First-principles data

Within DFT (PBEsol), smithsonite (zinc(II) carbonate) (R-3c, No. 167) (at 10 GPa) is found to have a low-frequency dielectric constant of 9. In the lab, ZnCO3 (smithsonite, R-3c) at ambient pressure shows a static permittivity of 9.5. Within PBEsol0, Rb2MoO4 (C2/m) (+1.5% uniaxial strain along [100]) is found to have a calculated direct band gap of 6.781 eV. orthorhombic RuCoNi<sub>2</sub>Si<sub>8</sub> (Cmmm, No. 65) was studied in RPBE (remark: doubtful: it includes the strain energy of another functional's geometry), where its ΔE<sub>f</sub> equals -0.3 eV/atom. Within DFT (PBE), cubic Pb<sub>2</sub>TiMnO<sub>6</sub> (Fm-3m, No. 225) (remark: not the ground state) is found to have a hole effective mass m<sub>h</sub>* harmonically averaged over directions of 0.377 m_0 and a maximum atom-resolved spin moment of 2.668 Bohr magnetons. TaRu3 (Pm-3m) was studied in DFT (PBE), where its lattice parameter a equals 3.897 Å, its density equals 13.59 g/cm³ and its mean distance to the closest neighbouring atom equals 2.756 Å. orthorhombic HfZr<sub>2</sub>TiN<sub>4</sub> (F222, No. 22) was studied in optB88-vdW (remark: doubtful: it includes the strain energy of another functional's geometry), where its E − E(I4/mmm ordering) equals -3.518 meV/atom. Within r2SCAN meta-GGA, BaTiO2S (Pmm2) (remark: doubtful) is found to have a hole effective mass m<sub>h</sub>* harmonically averaged over directions of 0.847 m_0. L12 TiCo<sub>3</sub> (Pm-3m, No. 221) was studied in DFT (PBEsol) (remark: doubtful), where its net spin moment equals 0.6 μB/atom. GaVS4 (Cmmm) (at 10 GPa) was studied in DFT-LDA, where its V/N equals 17 Å³ per atom. Within PET-OMat-S (machine-learned potential), NiCu3Al4 (P4/mmm) (+0.75% biaxial strain in the (110) plane) is found to have a V/N of 13 Å³ per atom. Within HSEsol, trigonal Al<sub>2</sub>AsSb (P3m1, No. 156) is found to have a calculated bandgap energy of 1.0 eV. Within DFT (PBEsol), cubic Ti<sub>2</sub>Ni (Fd-3m, No. 227) is found to have a lattice parameter a of 11.14 Å, a density of 5.931 g/cm³, a mean distance to the closest neighbouring atom of 2.504 Å, a shortest Ti nearest-neighbour distance of 2.448 Å and a maximum first-shell bond length around titanium of 2.955 Å. In experiments on it, a = 11.29 Å (E9_3). Within r2SCAN+D3(BJ), orthorhombic germanium(IV) sulfide (GeS<sub>2</sub>) (Ibam, No. 72) (+1.2% biaxial strain in the (001) plane) is found to have a hole effective mass m<sub>h</sub>* harmonically averaged over directions of 1.971 m_0, a strain energy of 0.513 meV/atom and an avg. in-plane stress (+ = tension) of 0.255 GPa. cubic Ca<sub>2</sub>RuH<sub>6</sub> (Fm-3m, No. 225) was studied in GW (G₀W₀@PBE), where its calculated bandgap energy equals 3.9 eV. cubic MoNiSi (F-43m, No. 216) was studied in DFT (PBE), where its ΔE<sub>f</sub> equals 0.0 eV/atom. Within PBE+D3(BJ), 2H-carborundum (P6<sub>3</sub>mc, No. 186) (+1% biaxial strain in the (0001) plane) is found to have a calculated direct band gap of 3.814 eV. Experiment gives unstrained SiC (3C, F-43m) a smallest direct gap of 6.0 eV (298 K). rhombohedral Nb<sub>2</sub>CN (R-3m, No. 166) was studied in DFT (PBE), where its density equals 7.912 g/cm³ and its mean distance to the closest neighbouring atom equals 2.205 Å. aluminium antimonide (AlSb) (at 3 GPa) was studied in DFT (PBEsol) (remark: without LO-TO splitting), where its ω<sub>max</sub>(Γ) equals 330 1/cm. As measured, AlSb (F-43m) at ambient pressure has a highest zone-centre phonon of 319 cm⁻¹ (infrared reststrahlen reflectivity). cubic MnAl<sub>4</sub> (Im-3m, No. 229) was studied in DFT (PBEsol), where its net spin moment equals 0.0 μB/atom. Within GLLB-SC, monoclinic In<sub>2</sub>B<sub>3</sub>N<sub>3</sub>P<sub>2</sub> (Cm, No. 8) (at 5 GPa) is found to have a hole effective mass m<sub>h</sub>* harmonically averaged over directions of 0.624 m_0. Within HSE06@PBE, hexagonal MgZnO<sub>2</sub> (P-6m2, No. 187) (+0.8% uniaxial strain along [0001]) is found to have a calculated direct band gap of 3.824 eV. When MgZnO2 (alloy, P63mc) is measured, the band gap is 4.5 eV (film). Zr7P4O8 (P-1) (+1.5% uniaxial strain along [010]) was studied in r2SCAN meta-GGA, where its maximum first-shell bond length around phosphorus equals 2.746 Å and its average transverse strain equals -0.441 %. rhombohedral PdHfO<sub>3</sub> (R-3, No. 148) (on the lattice of NiHfO3) was studied in PET-OMat-S (machine-learned potential), where its elastic constant C<sub>44</sub> equals 68.51 GPa, its ν<sub>VRH</sub> equals 0.413, its longitudinal wave speed c<sub>L</sub> in a polycrystal equals 5.510 km/s, its isotropic aggregate V<sub>S</sub> equals 2.120 km/s and its Debye temperature derived from elastic moduli equals 317.0 K. orthorhombic PbGe<sub>9</sub> (Imm2, No. 44) was studied in r2SCAN meta-GGA (remark: doubtful), where its mean density of states in a window of roughly ±0.2 eV centred on E<sub>F</sub> equals 0.035 states/eV per atom. orthorhombic TaMoCo<sub>4</sub>Ni<sub>2</sub> (Amm2, No. 38) (+1.6% biaxial strain in the (010) plane) was studied in DFT-LDA, where its V/N equals 11 Å³ per atom. Within PBE+D3(BJ), PbSnAs2 (R3m) (on the lattice of PbGeAs2) is found to have a calculated bandgap energy of 0.0 eV. Within DFT (PBEsol), α-cadmium indium selenide is found to have a lowest q = 0 optical phonon frequency ν<sub>opt</sub> (minus sign if imaginary) of 50.66 1/cm. Ga5P3As2 (R3m) (+2.4% biaxial strain in the (0001) plane) was studied in DFT (PBE), where its lattice parameter a equals 4.055 Å, its cell parameter along the c axis equals 48.06 Å, its density equals 4.305 g/cm³, its mean distance to the closest neighbouring atom equals 2.421 Å, its shortest P nearest-neighbour distance equals 2.387 Å and its maximum first-shell bond length around phosphorus equals 2.455 Å. Within PW91, orthorhombic W<sub>2</sub>TiIrO<sub>8</sub> (Cmm2, No. 35) is found to have a ΔE<sub>f</sub> of -2.1 eV/atom. Within PET-OMAD-S (machine-learned potential), monoclinic GeSiN<sub>2</sub>O (Cm, No. 8) (+2.4% uniaxial strain along [001]) is found to have a strain energy of 5.881 meV/atom and a uniaxial stress σ (positive in tension) of 6.207 GPa. Within GFN1-xTB (tight binding), GeSi5N8 (Pm) (+1.5% biaxial strain in the (001) plane) is found to have a V/N of 12 Å³ per atom. MnTaC2 (Amm2) was studied in r2SCAN meta-GGA, where its mean density of states in a window of roughly ±0.2 eV centred on E<sub>F</sub> equals 0.639 states/eV per atom, its mean Fermi speed equals 3.350 10⁵ m/s, its spin polarisation near the Fermi level equals -11.59 % and its maximum atom-resolved spin moment equals 2.346 Bohr magnetons.